DFT results

## Ag<sub>2</sub>InBS<sub>4</sub> in I-4, under biaxial strain of +3% in the (001) plane, other dimensions fixed
DFT (PBEsol) results
computed minimum direct energy gap: 1.087 eV

## chalcopyrite AgAlSe2 in I-42d, +2% uniaxial strain along [001]
r2SCAN meta-GGA results
volume: 24.7 Å³/atom
experiment: unstrained AgAlSe2 (I-42d): volume = 23.83 Å³/atom (diffraction)

## LaLuCu<sub>2</sub>O<sub>2</sub>Se<sub>2</sub> in P4mm
r2SCAN+D4 results
static dielectric constant: 19.9

## NaInTiF<sub>6</sub> in P312
LDA+U results
remark: doubtful: it relaxed to a cell whose proportions differ from the given one's by over 8%
volume: 15.6 Å³/atom